DFT results

| crystal | space group | case | method | result | observed |
|---|---|---|---|---|---|
| Os4YP12 | Im-3, cubic | - | r²SCAN+rVV10 | magnetization M 0.00 μB per atom | - |
| Lu2CuPS2 | C2 | - | r2SCAN | modulus of rigidity 50.3 GPa | - |
| barium digermanide | Imma, orthorhombic | - | r2SCAN | magnetization M 0.00 μB per atom | - |
| Co3Cr2Ge2 | R3m, rhombohedral | - | r2SCAN | average volume per atom 12.6 Å³/atom | - |
| Sr2GeP4 | P-4c2, tetragonal | - | r2SCAN | crystal density 3.39 g/cm3; energy relative to competing phases 243 meV/atom; atomization energy per atom 3.61 eV atom⁻¹ | - |
| cesium manganese ferrocyanide | Fm-3m, cubic | - | r²SCAN+rVV10 | bulk modulus B_0 58 GPa | - |
| BiTlF6 | Amm2, orthorhombic | - | r2SCAN | formation energy per atom -2.27 eV atom⁻¹ | - |
| Ge2SbTe2 | P1, triclinic | - | vdW-DF3-opt2 | magnetization M 0.00 μB per atom | - |
| AlPt2IrMg2 | P4mm, tetragonal | - | the learned potential PET-MAD, at its own relaxed structure and not DFT's | volume per atom (ML potential) 14.73 Å³/atom; formation energy predicted by a machine-learning potential -0.907 eV atom⁻¹; ΔE above competing phases (ML potential) 60 meV/atom | - |
| ZnK2Te2 | I4/mmm, tetragonal | start: HSE06 | GW (G0W0@HSE06) | calculated band-gap energy 4.45 eV | ZnK2Te2 (Ibam): band gap 3.0 eV (powder, optical) |
| SnRbCs3 | R-3m, rhombohedral | - | r2SCAN | magnetization M 0.00 μB per atom | - |
| spinel Rh2MgO4 | - | - | r²SCAN+U+rVV10 | magnetization M 0.00 μB per atom | - |
| LaRhSi | P4/nmm | - | r²SCAN+rVV10 | smallest principal value of the plasma frequency tensor 2.78 eV; maximum directional plasma frequency ω_p,max 3.19 eV; RMS Fermi velocity v_F,rms 3.36 10⁵ m/s; resistivity–mean free path product 22.0 10⁻¹⁶ Ω m²; resistivity–mean free path product along the most favorable axis 20.6 10⁻¹⁶ Ω m²; ρλ along the worst axis 22.8 10⁻¹⁶ Ω m² | - |
| inverse spinel cobalt ferrite | Imma, orthorhombic | - | r²SCAN+U | maximum magnetic moment on an individual atom 3.96 μ_B; μ_0M_s 0.47 T; energy advantage of parallel spin alignment over the best alternative arrangement -206 meV per magnetic atom | CoFe2O4 (spinel, Fd-3m): saturation magnetisation 0.503 T (293 K) |
| WOI3 | P4_2/mnm, tetragonal | - | r²SCAN+U+rVV10 | average volume per atom 30.5 Å³/atom | - |
| zinc aluminum selenide | I-4, tetragonal | - | PBE | average volume per atom 24.8 Å³/atom | volume 23.58 Å³/atom (diffraction) |
| VRbBr3 | P6_3/mmc, hexagonal | - | r²SCAN+rVV10 | crystal density 4.28 g/cm3; energy relative to competing phases -37 meV/atom; atomization energy per atom 3.65 eV atom⁻¹ | - |
| SrZrSe3 | Pnma | - | r²SCAN+rVV10 | formation energy per atom -1.90 eV atom⁻¹ | - |
| Mg2P3I | C2/c, monoclinic | - | r²SCANh | magnetization M 0.00 μB per atom | - |
| barium tellurite | P2_1/m, monoclinic | - | r²SCAN+rVV10 | crystal density 5.67 g/cm3; energy relative to competing phases -23 meV/atom; atomization energy per atom 4.81 eV atom⁻¹ | - |
| silver bismuth telluride | R-3m, rhombohedral | - | r2SCAN | formation energy per atom -0.18 eV atom⁻¹ | - |
| FeF2 | C2/m | transition: Curie | r²SCAN+U fit to orders | Curie-Weiss temperature from energy mapping -53 K; spin-wave bandwidth from exchange constants fitted to magnetic orderings 11 meV; spin-wave stiffness constant from a fit to the energies of magnetic configurations 83 meV Å² | FeF2 (P42/mnm): highest magnon energy 9.79 meV (by inelastic neutron scattering); FeF2 (phase not stated): Curie-Weiss temperature -117 K (body-centred tetragonal magnetic ion lattice) |
| durangite (NaAlAsO4F) | - | - | HSE06 | calculated band-gap energy 6.01 eV | - |
| ZnTl2Br4 | P2_1/m, monoclinic | - | r²SCAN+rVV10 | crystal density 5.95 g/cm3; energy relative to competing phases -3 meV/atom; atomization energy per atom 2.76 eV atom⁻¹ | - |